Computed values

crystal; space group; system; method; remark; result; observed
TaCu; R-3m; (11-20) surface, 9.8 Å film; PBE; -; vacuum work function 3.76 eV; -
(11-20)-oriented TaSiC2 surface; P3m1; 4.8 Å film; PBE; -; D(E) averaged from about 0.2 eV below to about 0.2 eV above EF 0.281 states/eV per atom; -
(110)-oriented CaSO4 surface; F-43m; 6.0 Å film; PBE0@PBE; -; calculated bandgap 7.64 eV; -
ZnCd3S3Se; P3m1; neutral vacancy on the S sublattice (V_{S}) (site 3 of 3), 32-atom cell; r²SCAN; -; "calculated largest energy gap near the Fermi level 1.490 eV; calculated energy separation between the highest filled and lowest empty states 1.490 eV"; -
CsNa3O2; C2/m; (100) surface, 6.7 Å film; PBEsol; -; calculated Eg^dir 1.087 eV; -
ZrTiO4 (zirconium titanium oxide); Pmn2_1; -; PBE; -; calculated bandgap 3.29 eV; ZrTiO4 (alloy, Pbcn): band gap = 3.65 eV (diffuse reflectance at room temperature)
(0001)-oriented hcp Ag surface; -; 14.4 Å film; LDA+SOC; -; D(E) averaged from about 0.2 eV below to about 0.2 eV above EF 0.308 states/eV per atom; -
Hf2Zr3C2N3; Immm; (010) surface, 9.1 Å film; PBE; -; vacuum work function 2.34 eV; -
VNbSe4; P-6m2; -; PBE; -; "D(E) averaged from about 0.4 eV below to about 0.4 eV above EF 0.575 states/eV per atom; near-EF spin polarization -12.75 %; largest on-site spin moment 1.101 Bohr magnetons"; -
Ni3In2Bi2; C2/m; -; PBEsol; -; average volume per atom 18.8 Å3/atom; -
SnGeSb4Te8; Cm; two-dimensional structure, 1 layer; r²SCAN+rVV10; doubtful; electron affinity 4.36 eV; -
BaCa3Zr4O12; P-42m; -; LDA; -; conduction-band effective mass 0.93 m0; -
K4Br3Cl; Im-3m; O at the Br position (O_{Br}), 1 in 12; MACE-MPA-0 (machine-learned potential); -; substitutional energy 2.37 eV; -
Cd2Zn2SeS3; Fmm2; -; PET-OMat-S+D3(BJ) (machine-learned potential); -; "G_Hill 22.58 GPa; Young's modulus (Voigt–Reuss–Hill average) 60.58 GPa; highest phonon frequency at q = 0 for the cell used in the calculation 306.3 cm⁻¹; mixing enthalpy with respect to P-4m2 CdZnS2 and P-4m2 CdZnSe2 3.481 meV/atom"; -
TiMoS4 (titanium molybdenum sulfide); P-6m2; Se at the S position (Se_{S}) (next to 3 Ti), 1 in 16; LDA; doubtful; D(E) averaged from about 0.4 eV below to about 0.4 eV above EF 0.236 states/eV per atom; -
(110)-oriented GeSiO4 surface; I4_1md; 6.5 Å film; SevenNet-0 (machine-learned potential); -; surface energy γ 0.82 J m-2; -